{"compound": "rhombohedral ZrSiC2", "space_group": "R3m", "method": "SevenNet-l3i5 (machine-learned potential)", "bulk modulus [GPa]": 151}
{"compound": "trigonal TaSiC2", "space_group": "P3m1", "system": "vanadium dopant on a tantalum site (site 2 of 2), 25% V", "method": "r2SCAN", "DOS near E_F (about ±0.4 eV) [states/eV per atom]": 0.257}
{"compound": "orthorhombic Ta2CuAl", "space_group": "Pmmm", "system": "neutral tantalum-on-copper antisite defect (Ta_Cu), 32-atom cell, from the pure elements", "method": "PBEsol", "E_f [eV]": 0.22}
{"compound": "Ta2NbSi9C12", "space_group": "P31m", "method": "SevenNet-l3i5 (machine-learned potential)", "V/N [Å^3/atom]": 11.3}
{"compound": "kyanite (Al2SiO5)", "system": "magnesium dopant on an aluminum site (Mg_Al) (site 2 of 4), 1 in 8", "method": "PBE", "remark": "doubtful", "net μ_spin per cell [Bohr magnetons]": 0.485, "maximum spin magnetic moment on a single atom [Bohr magnetons]": 0.056}
{"compound": "orthorhombic Fe2N", "method": "PET-OMat-S (machine-learned potential)", "V/N [Å^3/atom]": 9.2, "experiment": "Fe2N (P-31m): volume 9.75 Å³/atom (diffraction)"}
{"compound": "hexagonal Mo3InSe3", "space_group": "P6_3/m", "system": "gallium dopant on an indium site (Ga_In), 1 in 4", "method": "r2SCAN", "remark": "doubtful: it includes the strain energy of another functional's geometry", "substitutional energy [eV]": 0.58}
{"compound": "monoclinic SnPtS2Se2", "space_group": "P2/m", "method": "PBE+D3(BJ)", "V/N [Å^3/atom]": 21.6}